DFT results

According to DFT-r2SCAN, orthorhombic Ca2LaGa3 (space group #65) has a mean atomic volume of 25.2 Å³ per atom.
At the r²SCAN+rVV10 level, monoclinic C18H18O4S2 (space group #5) shows a mean atomic volume of 9.6 Å³ per atom. Experimentally, it has a volume of 10.40 Å³/atom (296 K, diffraction).
At the DFT-r2SCAN level, Zr4Ru7Si6 (space group Im-3m) shows a mean atomic volume of 15.2 Å³ per atom.
According to r²SCAN+U+rVV10, triclinic Cs6Fe3Br14 (space group #1) has a mean atomic volume of 38.9 Å³ per atom.
According to DFT-r2SCAN, trigonal RhPtSb2 (space group #164) has a mean atomic volume of 19.9 Å³ per atom.
At the DFT-r2SCAN level, orthorhombic Mn3Ir (space group #63) shows a mean atomic volume of 14.0 Å³ per atom.
According to r²SCAN+rVV10, monoclinic HgPoI (space group #12) has a mean atomic volume of 38.4 Å³ per atom.
At the DFT-r2SCAN level, tetragonal Y2MgCu3Ge4 (space group #115) shows a mean atomic volume of 17.7 Å³ per atom.